Simulation summary

Crystal, Space group, Case, Theory, Mean atomic volume [Å3/atom], lab value
ordered Sn0.25Ge0.125Si0.625, "Cm, No. 8", uniaxial [100] strain of -2%, DFT (PBE), 24.2, -
Ba, Im-3m, -, CHGNet 0.3.0 (machine-learned potential), 63.7, "volume = 62.50 Å³/atom (5 K, diffraction)"